Computed values

When the Cl_Se defect (next to 3 Cd and 1 Zn) in monoclinic ZnCd3Se2Te2 (Pm, #6) (1 out of 8) is calculated with r2SCAN meta-GGA, the computed width of the largest electronic gap close to E_F is 0.845 eV and the computed HOMO-LUMO gap is 0.000 eV.
We ran r²SCAN0 on Ta substituting for V in AgVO3 (C2/c) (1 in 8) (remark: doubtful: this method may have relaxed the cell to another structure than the given one) and found that its computed width of the largest electronic gap close to E_F is 4.538 eV and its computed HOMO-LUMO gap is 4.538 eV.
When the Zn_Al defect (4-fold site) in hexagonal Al3LuC3 (P6_3/mmc, #194) (4.17% Zn doping) is calculated with HLE17 (remark: doubtful: the cells may differ in a second way, such as a distortion that only some of them made, so their differences needn't come from the stated change), the computed width of the largest electronic gap close to E_F is 1.012 eV.
When Cd substituting for Li in Li2CuAsS4 (I-42m) (1 in 8) is calculated with HSE06 hybrid DFT, the computed width of the largest electronic gap close to E_F is 1.512 eV and the computed HOMO-LUMO gap is 0.000 eV.
When monoclinic Sr6S5Se (C2/m, #12) is calculated with DD-r²SCANH, the computed width of the largest electronic gap close to E_F is 4.251 eV and the computed HOMO-LUMO gap is 4.251 eV.
When the Ge_As defect (site 6 of 6) in triclinic AlBAs2 (P1, #1) (1 out of 24) is calculated with PBEsol+D3(BJ), the computed width of the largest electronic gap close to E_F is 0.452 eV and the computed HOMO-LUMO gap is 0.000 eV.
We ran TASK on the Sn_In defect (next to 2 As and 2 P) in orthorhombic Ga3InP2As2 (Pmm2, #25) (1 out of 4) and found that its computed width of the largest electronic gap close to E_F is 1.533 eV and its computed HOMO-LUMO gap is 0.000 eV.
When monoclinic Ti2HfGeO8 (Cm, #8) is calculated with HSE06 hybrid DFT, the computed width of the largest electronic gap close to E_F is 4.277 eV and the computed HOMO-LUMO gap is 4.277 eV.
We ran HSE06 hybrid DFT on orthorhombic AlGaIn4As6 (C222, #21) and found that its computed width of the largest electronic gap close to E_F is 0.831 eV and its computed HOMO-LUMO gap is 0.831 eV.
When the Cu_Zn defect (site 3 of 3) in monoclinic Mo2Zn3O9 (P2_1/m, #11) (1 out of 6) is calculated with HSE06 hybrid DFT (remark: doubtful), the computed width of the largest electronic gap close to E_F is 3.439 eV.
When monoclinic ordered Mg0.125Cd0.875Te (Cm, #8) is calculated with AK13, the computed width of the largest electronic gap close to E_F is 1.971 eV and the computed HOMO-LUMO gap is 1.971 eV.
We ran TASK on a neutral H interstitial in BeSe (P4/nmm) (64-atom cell) and found that its computed width of the largest electronic gap close to E_F is 2.763 eV and its computed HOMO-LUMO gap is 2.763 eV. When undoped BeSe (F-43m) is measured, the band gap is 4.0 eV.
We ran GGA-PBEsol on the B_Si defect (site 1 of 2) in tetragonal CdMgSi2P4 (I-4, #82) (1 out of 8) and found that its computed width of the largest electronic gap close to E_F is 1.177 eV and its computed HOMO-LUMO gap is 0.000 eV.
When the Au_Zr defect in zircon (ZrSiO4) (1 out of 6) is calculated with revM11 (remark: doubtful: the run may have ended in a false, metastable or unconverged electronic or spin state), the computed width of the largest electronic gap close to E_F is 4.140 eV, the computed HOMO-LUMO gap is 0.000 eV, the total magnetization of the cell is 0.500 μB and the largest on-site spin moment is 0.276 μB. When undoped ZrSiO4 (body-centred tetragonal, I41/amd) is measured, the band gap is 6.5 eV (approximate).
When the neutral P_Sb defect (site 1 of 3) in monoclinic Ga8PAs4Sb3 (Cm, #8) (32 atoms per supercell) is calculated with HSE06 hybrid DFT, the computed width of the largest electronic gap close to E_F is 0.693 eV and the computed HOMO-LUMO gap is 0.693 eV.
We ran DD-r²SCANH on hexagonal ZnMg2BN3 (P6_3/mmc, #194) and found that its computed width of the largest electronic gap close to E_F is 2.815 eV and its computed HOMO-LUMO gap is 2.815 eV.
When the neutral Vac_N defect (next to 3 Ge and 1 Sn) in cubic SnGe4SiN8 (F-43m, #216) (28 atoms per supercell) is calculated with r2SCAN meta-GGA, the computed width of the largest electronic gap close to E_F is 1.673 eV and the computed HOMO-LUMO gap is 0.000 eV.
When monoclinic ordered InTe0.25S0.75 (Pm, #6) is calculated with HISS (remark: doubtful: the k-points may have missed a band edge, or a crossing of bands), the computed width of the largest electronic gap close to E_F is 2.120 eV and the computed HOMO-LUMO gap is 2.120 eV.
When Sn substituting for Ge in B20 RuGe (P213) (6.25% Sn) is calculated with HSE06 hybrid DFT, the computed width of the largest electronic gap close to E_F is 0.553 eV and the computed HOMO-LUMO gap is 0.553 eV. When undoped RuGe (B20 cubic, P213) is measured, the band gap is 0.15 eV (ceramic, electrical resistivity).
We ran WC on a sheet of RhSbSe4 and found that its computed width of the largest electronic gap close to E_F is 0.760 eV and its computed HOMO-LUMO gap is 0.760 eV.
When the neutral O_i defect in tetragonal MgCs2H4 (I4/mmm, #139) (63 atoms per supercell) is calculated with GW (G0W0@r²SCAN), the computed width of the largest electronic gap close to E_F is 5.163 eV and the computed HOMO-LUMO gap is 5.163 eV.
When monoclinic ordered GaSe0.75S0.25 (C2/m, #12) is calculated with r²SCAN+D3(BJ), the computed width of the largest electronic gap close to E_F is 1.618 eV and the computed HOMO-LUMO gap is 1.618 eV.
When the neutral Vac_Tl defect in monoclinic HfCu2Tl2Se4 (C2/m, #12) (27 atoms per supercell) is calculated with WC, the computed width of the largest electronic gap close to E_F is 0.220 eV and the computed HOMO-LUMO gap is 0.000 eV.
We ran GGA-PBEsol on monoclinic ReBa2LiN4 (P2_1/m, #11) and found that its computed width of the largest electronic gap close to E_F is 1.833 eV and its computed HOMO-LUMO gap is 1.833 eV.